ordered Hf0.5Ti0.5SiO4 (#47) was studied in PET-OMAD-S+D3(BJ) (machine-learned potential), where its volume equals 10 Å³ per atom.

Within TPSS, Ti3NbSi4 (#47) is found to have a volume of 15 Å³ per atom.

ordered Zr0.75Hf0.25O2 (#123) was studied in r²SCAN, where its conduction-band effective mass equals 0.91 m_e.

ordered Mn2In0.5Al0.5B2 (#65) (spins alternating (100) planes) was studied in AM05, where its mean density of states in a window of roughly ±0.4 eV centred on EF equals 0.712 states/eV per atom and its maximum atom-resolved spin moment equals 0.001 μB.

ordered Si0.5Ge0.5 (#24) was studied in GGA-PBEsol (remark: doubtful), where its static relative permittivity equals 16.

Within LDA, BeSeO4 (#82) is found to have a conduction-band effective mass of 0.73 m_e.

CdSnO2 (#11) was studied in rev-vdW-DF2, where its unit-cell edge length a equals 5.108 Å, its b-axis lattice constant equals 3.551 Å, its c-axis lattice parameter equals 7.788 Å, its mass per unit volume equals 6.295 g/cc, its mean distance to the closest neighbouring atom equals 2.140 Å and its angle β between the conventional lattice vectors a and c equals 100.7 degrees.

Within rVV10, Ge2V2Te5 (#164) (-1% biaxial strain in the (0001) plane) is found to have a volume of 27 Å³ per atom.

Within MACE-MPA-0 (machine-learned potential), ordered InP0.5As0.5 (#46) is found to have a bulk modulus B of 61 GPa.

Within RPBE, ordered Cd2MnSe1.5Te1.5 (#6) (-2.4% biaxial strain in the (001) plane) is found to have a maximum atom-resolved spin moment of 4.221 μB.

HfO2 (#60) was studied in SCAN (remark: doubtful), where its hole eff. mass (directional harmonic avg.) equals 2.950 m_e.

Within r²SCAN+D3(BJ), γ-GaSe is found to have an energy difference ΔE with respect to the P-6m2 phase of -0.19 meV/atom.

1T-TiSe2 (#164) (-2% biaxial strain in the (0001) plane) was studied in r²SCAN+D3(BJ), where its strain component in the direction normal to (0001) equals 1.265 %.

MgZn2O3 (#36) was studied in LDA, where its hole eff. mass (directional harmonic avg.) equals 0.845 m_e.

CoPtGeSi (#31) was studied in LDA, where its theoretical electronic band gap equals 0.0 eV.

Within MACE-MPA-0+D3(BJ) (machine-learned potential), an isolated sheet of WS2 is found to have an average in-plane Young's modulus of the sheet of 153.7 N/m.

Within GGA-PBEsol, ordered CoNiAs1.5P0.5 (#25) (at 5 GPa) is found to have a unit-cell edge length a of 3.488 Å, a b-axis lattice constant of 4.879 Å, a c-axis lattice parameter of 6.007 Å, a mass per unit volume of 7.974 g/cc, a mean distance to the closest neighbouring atom of 2.308 Å and a min. Ni–1NN distance of 2.326 Å.

Within LAK, Y2Al3B3N8 (Pm) is found to have a hole eff. mass (directional harmonic avg.) of 1.518 m_e.

Within GGA-PBEsol, Hf2Au (#139) (-2.25% uniaxial strain along [100]) is found to have a volume of 20 Å³ per atom. Measurements on unstrained Hf2Au (I4/mmm) find a volume of 20.19 Å³/atom (diffraction).

Hf4CN3 (#12) (-3% biaxial strain in the (001) plane) was studied in GGA-PBE, where its volume equals 11 Å³ per atom.

MoCrS4 (#187) was studied in GW (G0W0 from PBE), where its theoretical minimum direct band gap equals 1.429 eV.

Ti2CS (#194) was studied in GGA-PBE (remark: doubtful: it includes the strain energy of another functional's geometry), where its heat of formation equals -1.3 eV atom⁻¹.

Within GGA-PBE, CsCl-type LiAu is found to have a volume of 16 Å³ per atom.

Within r²SCAN, La5AgPb3 (#193) (+2.4% biaxial strain in the (10-10) plane) is found to have an elastic strain energy of 8.159 meV/atom and a mean biaxial stress (tension positive) of 1.651 GPa.